First-principles data

Within PET-OMat-S (machine-learned potential), zirconium titanate (space group I4̄m2, tetragonal) is found to have an atomic volume of 13.1 A^3/atom.

tin(IV) oxide (space group P3₂21, trigonal) was studied in DFT-r2SCAN, where its atomic volume equals 16.6 A^3/atom. In the lab, SnO2 (P42/mnm) shows a volume of 11.97 Å³/atom (diffraction).

Within DFT-PBEsol, cubic caesium silver antimony chloride is found to have an atomic volume of 29.5 A^3/atom. In the lab, it shows a volume of 30.32 Å³/atom (213 K, diffraction).

Within rigid-ion Morse (force field), Si₂GeO₆ (space group C222, orthorhombic) ((100) in-plane biaxial strain of +2.4%) is found to have an atomic volume of 15.2 A^3/atom.

CO2 (space group C2) was studied in CHGNet 0.3.0 (machine-learned potential), where its atomic volume equals 9.5 A^3/atom. Experiment gives CO2 (Pa-3) a volume of 14.82 Å³/atom (150 K, diffraction).

Within PBEsol+D3(BJ), matlockite-type BaFI (space group P4/nmm, tetragonal) is found to have an atomic volume of 26.8 A^3/atom. In experiments on it, the volume is 28.74 Å³/atom (diffraction).

Cu3VO4 (space group I-42m) was studied in MACE-MPA-0+D3(BJ) (machine-learned potential), where its atomic volume equals 11.9 A^3/atom.

Within PET-OMAD-S+D3(BJ) (machine-learned potential), ZrPtS4 (space group P2/m) (+2% uniaxial strain along [010]) is found to have an atomic volume of 18.5 A^3/atom.

Ga₄PN₃ (space group P4̄3m, cubic) ((111) in-plane biaxial strain of +2%) was studied in DFT-PBEsol, where its atomic volume equals 13.7 A^3/atom.

Within Stillinger-Weber (force field), CdZn₅S₅Se (space group P3m1, trigonal) ((112̄0) in-plane biaxial strain of +2%) is found to have an atomic volume of 21.5 A^3/atom.

TaNbP2 (space group Cm) (+0.8% biaxial strain in the (010) plane) was studied in PET-OMat-S (machine-learned potential), where its atomic volume equals 16.2 A^3/atom.

Within DFT-PBE, Mg3N2O8 (space group P21/c) is found to have an atomic volume of 10.9 A^3/atom.

tungsten tetraboride (space group Immm, orthorhombic) ((001) in-plane biaxial strain of -1.5%) was studied in DFT-PBEsol, where its atomic volume equals 8.2 A^3/atom. In the lab, unstrained WB4 (P63/mmc) shows a volume of 7.42 Å³/atom (diffraction).

stannite-type Cu₂HgGeS₄ (ε_[110] = +1.5%, uniaxial) was studied in SevenNet-0+D3(BJ) (machine-learned potential), where its atomic volume equals 19.7 A^3/atom. Experiment gives unstrained Cu2HgGeS4 (I-42m) a volume of 19.84 Å³/atom (diffraction).

Li₂PbTiO₄ (space group I4̄m2, tetragonal) was studied in PET-OMat-S+D3(BJ) (machine-learned potential), where its atomic volume equals 12.4 A^3/atom.

PbTiO₂Te (space group Pmm2, orthorhombic) was studied in rev-vdW-DF2, where its atomic volume equals 20.7 A^3/atom.

GeSi₅N₈ (space group R3̄m, rhombohedral) (pressure: 6 GPa) was studied in DFT-PBEsol, where its atomic volume equals 8.5 A^3/atom.

Within DFT-r2SCAN, hexagonal-diamond germanium is found to have an atomic volume of 22.8 A^3/atom. Experimentally, Ge (Fd-3m) has a volume of 22.63 Å³/atom (298 K, diffraction).

Within DFT-PBE, tricesium bismuthide (space group Fm3̄m, cubic) is found to have an atomic volume of 53.9 A^3/atom.

Within DFT-PBE, AuCu3Sb4 (space group P2/m) is found to have an atomic volume of 21.3 A^3/atom.

Within CHGNet 0.3.0 (machine-learned potential), NbRh (space group Pmma) (-2% uniaxial strain along [010]) is found to have an atomic volume of 16.1 A^3/atom. In the lab, unstrained NbRh (Pmma) shows a volume of 15.25 Å³/atom (diffraction).

CsKMnF6 (space group F-43m) was studied in MACE-MPA-0 (machine-learned potential), where its atomic volume equals 18.9 A^3/atom.

Ge6SiC3 (space group R3m) was studied in vdW-DF2, where its atomic volume equals 19.1 A^3/atom.

Within PBE+D3(BJ), W₂SSe₃ (space group P3̄m1, trigonal) (5% unlike-species pairs, P3̄m1 ordering) is found to have an atomic volume of 19.2 A^3/atom.

Within DFT-PBE, WTiO₄ (space group C2/m, monoclinic) ((001) in-plane biaxial strain of -1.5%) is found to have an atomic volume of 11.6 A^3/atom.

Within GFN1-xTB (tight binding), ReNb₃S₄Se₄ (space group P3m1, trigonal) is found to have an atomic volume of 17.0 A^3/atom.

ZnCdSn2O6 (space group R3) was studied in DFT-PBEsol, where its atomic volume equals 12.2 A^3/atom.

B₂PSb (space group P3m1, trigonal) was studied in DFT-PBEsol, where its atomic volume equals 14.6 A^3/atom.

Within DFT-PBE, Ba₂LaTaO₆ (space group C2/m, monoclinic) is found to have an atomic volume of 16.6 A^3/atom.

Within DFT-PBEsol, InGaZnO4 (space group R3m) (-1.2% uniaxial strain along [0001]) is found to have an atomic volume of 11.7 A^3/atom.

Sn₂CGe (space group P3m1, trigonal) was studied in rev-vdW-DF2, where its atomic volume equals 23.1 A^3/atom.

GaIn3PAs3 (space group Amm2) was studied in DFT-PBE, where its atomic volume equals 27.3 A^3/atom.